FeCo<sub>2</sub>Ga<sub>3</sub> [P4/mmm, no. 123] was studied in DFT (PBEsol), where its heat of formation equals -0.29 eV/atom.

Within LAK, Pb<sub>2</sub>Te<sub>5</sub> [C2/m, no. 12] (remark: doubtful: it includes the strain energy of another functional's geometry) is found to have a heat of formation of -0.15 eV/atom.

Within DFT (r2SCAN), CrRh<sub>5</sub> [Cmmm, no. 65] (remark: doubtful: it includes the strain energy of another functional's geometry) is found to have a heat of formation of -0.09 eV/atom.

Cs<sub>2</sub>PtTeO<sub>6</sub> [P-3m1, no. 164] was studied in DFT (r2SCAN), where its heat of formation equals -1.33 eV/atom.

Cd<sub>2</sub>LaAuTe<sub>4</sub> [P2/m, no. 10] was studied in hybrid DFT (HSE06) (remark: doubtful: it includes the strain energy of another functional's geometry), where its heat of formation equals -0.67 eV/atom.

Within RPA@r²SCAN, BaPbO<sub>2</sub> [P4/mmm, no. 123] is found to have a heat of formation of -1.93 eV/atom.

Within SG4, CuCaAlSe<sub>3</sub> [Cm, no. 8] is found to have a heat of formation of -0.88 eV/atom.

Within SevenNet-0+D3(BJ) (machine-learned potential), SrTiAs2O8 [C2/c] is found to have a heat of formation of -2.14 eV/atom.

ZnSiSe [P3m1, no. 156] was studied in DFT-LDA, where its heat of formation equals 0.03 eV/atom.

β-tin monosulfide [Cmcm, no. 63] was studied in r²SCAN+rVV10, where its heat of formation equals -0.56 eV/atom. In experiments on SnS (Pnma), the formation enthalpy is -100 kJ/mol (298 K).

In<sub>3</sub>PAs<sub>2</sub> [P-3m1, no. 164] was studied in DFT (PBEsol), where its heat of formation equals -0.05 eV/atom.

Mg4Nb2O9 [P63/m] was studied in SevenNet-l3i5 (machine-learned potential), where its heat of formation equals -2.63 eV/atom. When Mg4Nb2O9 (P-3c1) is measured, the formation enthalpy is -4424 kJ/mol (powder, DSC heat of reaction of MgO with Nb2O5).